crystal & space group & system & experiment & theory & result \\
\hline
ordered Sn1.5Ge1.5Cl8 & P1, triclinic & uniaxial [100] strain of +4.5% & - & LDA & electron effective mass 1.24 electron masses \\
ordered Cd0.4Hg0.4Zn0.2Se0.6S0.4 & Cm, monoclinic & under biaxial strain of +1% in the (100) plane & - & r2SCAN & energy relative to the unstrained cell 1.151 meV/atom; mean in-plane stress, positive in tension 0.768 GPa \\
calcium astatide & P-3m1, trigonal & under biaxial strain of +1% in the (0001) plane & - & rev-vdW-DF2 & volume 44 Å³ per atom \\
PtNiPd2Ge2 & P-4m2, tetragonal & - & - & WC & density of states within about 0.2 eV of the Fermi level 0.193 states/eV per atom \\
W8NbZr2 & C2/m, monoclinic & 6 GPa & - & r2SCAN & density of states within about 0.4 eV of the Fermi level 0.595 states/eV per atom \\
ilmenite-type zinc metagermanate & R-3, rhombohedral & +0.75% [0001]/[1-100] shear strain & - & HSE06 & mean distance to the nearest neighbour 1.894 Å; shortest distance from O to its first shell of neighbours 1.867 Å; longest distance from O to its first shell of neighbours 2.007 Å \\
Cu4Sc3 & I4/mmm, tetragonal & under biaxial strain of -1.6% in the (001) plane & - & HISS & density of states within about 0.2 eV of the Fermi level 0.355 states/eV per atom; spin polarisation near the Fermi level 22.94 %; largest spin moment on one atom 0.329 μB \\
SnY4AsS2 & P2/m, monoclinic & lattice parameters set to Y4SnSbS2 values & - & HSE06 & density of states within about 0.2 eV of the Fermi level 0.253 states/eV per atom; shear modulus (Hill average) 43.43 GPa; Young's modulus (Hill average) 105.5 GPa; Poisson's ratio (Hill average) 0.214; longitudinal speed of sound in a polycrystal 4.880 km/s; transverse speed of sound in a polycrystal 2.942 km/s \\
MgRaSbH & P3m1, trigonal & - & - & r2SCAN & hole mass (harmonic mean over directions) 0.473 m_e; shear modulus (Hill average) 24.34 GPa; Young's modulus (Hill average) 59.45 GPa; elastic constant C11 82.59 GPa; elastic constant C12 27.17 GPa \\
TiPbLa2O6 & R3, rhombohedral & - & - & LAK & volume 16 Å³ per atom \\
TCNE & P-43m, cubic & - & - & PET-OMat-S+D3(BJ) (machine-learned potential) & bulk modulus 291 GPa \\
zinc germanium arsenide & R3m, rhombohedral & - & ZnGeAs2 (I-42d): formation enthalpy -73.2 kJ/mol & PBEsol & formation energy -0.1 eV per atom \\
PdTeO3 & P21/m & +2% biaxial strain in the (001) plane & - & GW (G0W0 from r2SCAN) & onset of strong absorption (10 per μm) 3.127 eV; reflectance at 589 nm 17.37 %; refractive index at 589 nm 2.429; extinction coefficient at 589 nm 0.000; refractive index at 193 nm 2.176; extinction coefficient at 193 nm 1.132 \\
PdFeAs & P4/nmm, tetragonal & lattice parameters set to FePdP values & - & PBEsol+DMFT & calculated band gap 0.0 eV \\
SnIrMnTi & F-43m, cubic & - & - & SCAN & formation energy -0.5 eV per atom \\
zinc polonide & P6_3mc, hexagonal & - & ZnPo (F-43m): volume 31.39 Å³/atom (diffraction) & PET-MAD-S 1.6 (machine-learned potential) & volume 32 Å³ per atom \\